Calculated properties

crystal, space group, case, functional, remark, result, experiment
NbSiC2, P6_3mc, -, MACE-MPA-0 (machine-learned potential), -, lowest optical phonon frequency at Γ (imaginary shown as negative) 70.96 cm-1, -
GaAl5N3P3, Cm, +1% biaxial strain in the (001) plane, PBEsol, -, electron band mass 0.24 mₑ, -
Cd4Se3Te, P3m1, -, r2SCAN, -, Hill-averaged shear modulus GH 14.48 GPa; Hill Young's modulus EH 39.45 GPa; elastic constant C11 68.32 GPa; elastic constant C12 40.34 GPa; elastic constant C13 34.01 GPa, -
filled skutterudite LaFe4P12, -, +1% biaxial strain in the (001) plane, MACE-MPA-0 (machine-learned potential), -, average volume per atom 14.3 Å³/atom, unstrained LaFe4P12 (Im-3): volume 14.13 Å³/atom (diffraction)
W2MoN3, Imm2, +2.4% biaxial strain in the (001) plane, PBEsol, -, average volume per atom 10.4 Å³/atom, -
Cr2Si, P-3m1, -1.6% biaxial strain in the (11-20) plane, PBE, doubtful, net magnetic moment μ 0.58 μB per atom, -
TiPtGe, F-43m, on the lattice of HfPtGe, HSE06, -, theoretical minimum direct energy gap 2.245 eV, -
InGa2AlO6, R3, -3% biaxial strain in the (0001) plane, PBE+D3, -, theoretical minimum direct energy gap 3.129 eV, -